Computed values

r2SCAN+rVV10 predicts that rutile vanadium(IV) oxide has a least plasma energy over polarisations of 2.93 eV, a share of sunlight that a flat surface absorbs of 60 %, a plasmonic quality −ε1/ε2 at 633 nm of 0.00, a reflectance at 633 nm of 5 % and a contrast of the reflectance between polarisations at 633 nm of 3 points.

r2SCAN predicts that Ca$_{4}$Ga$_{3}$Al$_{3}$O$_{12}$Te [P$\bar{4}$3n] has a formation energy of -2.80 eV/atom.

PBE predicts that NaCaPt$_{2}$P$_{2}$ [P$\bar{3}$m1] has a theoretical band gap of 0.00 eV.

PBEsol gives PdTe5 [P-3m1] (wavelength: 532, thickness: 10) a chroma C* of 1, a share of sunlight that a flat surface absorbs of 16 %, a share of daylight that a film 10 nm thick passes of 20 % and a width of the hyperbolic range of photon energy of 0.00 eV.

PBEsol gives BaBeP [P-6m2] (wavelength: 800, thickness: 10) a least plasma energy over polarisations of 2.70 eV, a reflectance at 800 nm of 37 %, a plasmonic quality −ε1/ε2 at 800 nm of 0.00, a lightness L* of 64, a redness a* of 4 and a yellowness b* of 14.

r2SCAN predicts that Sr$_{2}$RhAu [Fm$\bar{3}$m] has a volume of 25.4 Å³/atom.

r2SCAN+rVV10 predicts that K$_{2}$PdBi [Cmcm] (remark: the magnetic order is undecided) has a largest atomic moment of 0.11 μB, a magnetisation of 0.04 T, a size of the spin polarisation at Fermi level of 47 % and a lead of parallel spins over the best other order of 2 meV per magnetic atom.

PBEsol predicts that La$_{5}$AcIn$_{2}$ [I4/mmm] has a theoretical band gap of 0.00 eV.

phonons alone in r2SCAN, at 300 K predicts that Rh$_{2}$ZnAl [Fm$\bar{3}$m] has a mean free path of electrons at 300 K in r2SCAN of 37.6 nm.

PBEsol predicts that BaAl$_{2}$Si$_{2}$ [I4/mmm] (compare: structure) has a volume in PBEsol of 21.30 Å³ per atom and a formation energy in PBEsol of -0.337 eV per atom. In the lab, BaAl2Si2 (Pnma) shows a volume of 23.12 Å³/atom (10 K, diffraction).

r2SCAN predicts that Ba$_{2}$Pb(PO$_{4}$)$_{2}$ [R$\bar{3}$m] has a highest vibration at Γ, without the longitudinal shift of 1063 cm⁻¹, a strongest Raman line between 120 and 400 cm⁻¹ of 398 cm⁻¹, a scattering efficiency of the strongest Raman line between 120 and 400 cm⁻¹ of 39.0 10⁻⁹ per cm and steradian, a scattering efficiency of all the Raman lines between 120 and 400 cm⁻¹, longitudinal ones aside of 89.5 10⁻⁹ per cm and steradian and a share of the strongest Raman line between 120 and 400 cm⁻¹ in the spectrum's area of 20 %.

r2SCAN+rVV10 gives Tl$_{2}$Te$_{4}$Br [Cmmm] a volume of 33.9 Å³/atom.

HSE06 predicts that CaCl2 [Pbcn] has a volume of 28.3 Å³/atom. Measurements on CaCl2 (Pnnm) find a volume of 28.09 Å³/atom (diffraction).

a learned potential, which relaxed it where DFT didn't gives Zr$_{5}$Sn [P$\bar{6}$m2] a volume, as a learned potential alone relaxes it of 22.47 Å³ per atom, a formation energy, as a learned potential alone relaxes it of -0.136 eV per atom and an energy above rivals, as a learned potential alone relaxes it of 163 meV per atom.

r2SCAN predicts that Li$_{2}$HgGeSe$_{4}$ [Pmn2$_{1}$] has a formation energy of -0.77 eV/atom.

r2SCAN+rVV10 gives NaTl$_{2}$GaSb$_{2}$ [Ibam] a formation energy of -0.17 eV/atom.